Calculated properties

[HSE06] monoclinic Pb₄Sn₃Se₂Te₅ [Cm], point defect In_Pb (site 4 of 4), 1-in-12 replacement: calculated widest gap near the Fermi level = 0.299 eV, calculated gap between filled and empty levels = 0.000 eV
[CAM-B3LYP] tetragonal BaMgBiF [P4/nmm]: calculated widest gap near the Fermi level = 4.406 eV, calculated gap between filled and empty levels = 4.406 eV; vs measured: band gap 0.9 eV (LaOAgS-type (1111) tetragonal, powder, diffuse reflectance)